First-principles data

With r2SCAN, we obtain for CuGaSe2 (P4/mmm) (remark: doubtful: it includes the strain energy of another functional's geometry) an energy relative to the I-42d structure of 272.6 meV/atom.
With MACE-MPA-0 (machine-learned potential), we obtain for orthorhombic B1 Fe1 (Pnma, No. 62) (under biaxial strain of -0.5% in the (001) plane) a volume of 8 Å³/atom. When unstrained B1 Fe1 (Pnma) is measured, the volume is 8.23 Å³/atom (300 K, diffraction).
Calculations on orthorhombic Pb2 S2 Se1 Sn1 (Imm2, No. 44) (ε_[100] = -2%, uniaxial) with PBEsol yield a volume of 26 Å³/atom.
Calculations on hexagonal Al3 N8 V3 (P-6, No. 174) with MACE-MPA-0 (machine-learned potential) yield a shear modulus (Hill average) of 38.22 GPa, a Young's modulus (Hill average) of 104.8 GPa, an elastic constant C11 of 176.6 GPa, an elastic constant C12 of 120.4 GPa, an elastic constant C13 of 91.77 GPa and an elastic constant C33 of 259.4 GPa.
Calculations on trigonal Al3 Ga1 In2 N6 (P31c, No. 159) with PBE yield a hole mass (harmonic mean over directions) of 0.482 m_e and an energy relative to the P31m order with 67% unlike pairs of 8.675 meV/atom.
Calculations on Fe5B2Si (I4/mcm) (-1.6% biaxial strain in the (001) plane) with LDA yield a net magnetic moment of 1.0 μB/atom. As measured, unstrained Fe5B2Si (tetragonal Cr5B3-type, I4/mcm) has a saturation moment per atom of 1.169 μB (powder, 10 K, M(H) magnetisation).
With PBE, we obtain for a 2D form of Hf1 O2 an ionization energy of 7.9 eV.
Calculations on rock-salt AgBr (at 2 gigapascals) with PBEsol+D3 yield a calculated band gap of 0.8 eV. As measured, AgBr (NaCl structure, Fm-3m) at ambient pressure has a band gap of 2.6 eV (298 K).
Calculations on rhombohedral Pb1 Sb2 Si1 (R3m, No. 160) with PBE+D3(BJ) yield a formation energy of 0.3 eV/atom.
With PBEsol, we obtain for AgBiSe2 (P4/mmm) a formation energy of -0.2 eV/atom. Measurements on AgBiSe2 (P-3m1) find a formation enthalpy of -94.1 kJ/mol (298 K, EMF).
Calculations on orthorhombic O6 Pb2 Sc1 Ta1 (Pmm2, No. 25) (under biaxial strain of +2% in the (001) plane) with LDA yield a mean electron effective mass of 0.31 m_e.
Calculations on trigonal C1 Ge2 Pb1 Si2 (P3m1, No. 156) with PBE yield a density of states within about 0.2 eV of the Fermi level of 0.306 states/eV per atom.